r²SCAN predicts that tetragonal Ir2RhTa (No. 123) has an atomic volume of 14.7 A^3/atom.

r²SCAN gives rhombohedral CrNa4Rh3S8 (No. 166) an atomic volume of 17.7 A^3/atom.

r2SCAN+U gives trigonal CrInMo2O8 (No. 164) an atomic volume of 16.7 A^3/atom.

r²SCAN gives orthorhombic Pt3Sr3Zn8 (No. 71) an atomic volume of 20.6 A^3/atom.

r²SCAN predicts that Ta3CoN (P-1) has an atomic volume of 13.6 A^3/atom.

r²SCAN predicts that orthorhombic ordered Hf1.5Ti0.5Sb (No. 71) has an atomic volume of 21.0 A^3/atom.

r²SCAN predicts that orthorhombic Ba2Sn3Zn (No. 69) has an atomic volume of 33.6 A^3/atom.

r²SCAN predicts that tetragonal AsSY (No. 129) has an atomic volume of 20.7 A^3/atom.

r2SCAN+U gives NaTi2(P2O7)2 (P1) an atomic volume of 12.6 A^3/atom.

r²SCAN gives tetragonal Al2Co2Y (No. 139) an atomic volume of 16.2 A^3/atom.

r2SCAN+rVV10 predicts that monoclinic RaSe6Sr5 (No. 12) has an atomic volume of 31.9 A^3/atom.

r²SCAN gives Y3Pt2 (P4/mbm) an atomic volume of 23.8 A^3/atom.

r2SCAN+rVV10 gives CrSAt (Pmmn) an atomic volume of 26.7 A^3/atom.

r²SCAN gives tetragonal CuNa5O2Se (No. 123) an atomic volume of 19.0 A^3/atom.

r²SCAN gives monoclinic Li3MnSe6Zr2 (No. 12) an atomic volume of 20.4 A^3/atom.

r²SCAN gives tetragonal GeNbRh2 (No. 139) an atomic volume of 14.7 A^3/atom.

r²SCAN predicts that hexagonal CLa5Pb3 (No. 193) has an atomic volume of 31.2 A^3/atom.

r²SCAN gives RbLiZnO2 (I-4m2) an atomic volume of 14.0 A^3/atom.

r²SCAN predicts that TaCuGa (Amm2) has an atomic volume of 14.2 A^3/atom.

r²SCAN gives orthorhombic NiSe4Sn (No. 74) an atomic volume of 24.0 A^3/atom.

r²SCAN gives MgTiPd2Bi2 (I-42d) an atomic volume of 21.6 A^3/atom.

r²SCAN predicts that orthorhombic Au4BiSi (No. 63) has an atomic volume of 21.1 A^3/atom.

r2SCAN+U predicts that tetragonal La2Mn2O7Ra (No. 139) has an atomic volume of 13.7 A^3/atom.

r2SCAN+rVV10 gives monoclinic DyI6Tb (No. 5) an atomic volume of 42.5 A^3/atom.

r²SCAN gives hexagonal IrSb2Zr6 (No. 189) an atomic volume of 21.9 A^3/atom.

r²SCAN gives tetragonal AuNb3Rh2 (No. 123) an atomic volume of 16.2 A^3/atom.

r2SCAN+U gives trigonal B7ClFe3O13 boracite an atomic volume of 9.4 A^3/atom. In experiments on it, the volume is 9.41 Å³/atom (diffraction).

r²SCAN predicts that tetragonal CuLaNiSn2 (No. 129) has an atomic volume of 20.8 A^3/atom.

r²SCAN predicts that monoclinic AgPd8Zn2 (No. 12) has an atomic volume of 14.8 A^3/atom.

r2SCAN+rVV10 predicts that CsCl-type IRb (No. 221) has an atomic volume of 41.7 A^3/atom. Measurements on IRb (Fm-3m) find a volume of 49.47 Å³/atom (diffraction).

r²SCAN predicts that cubic CoNiTaZn (No. 216) has an atomic volume of 12.9 A^3/atom.

r2SCAN+rVV10 gives PdAu2Te4 (Imma) an atomic volume of 27.2 A^3/atom.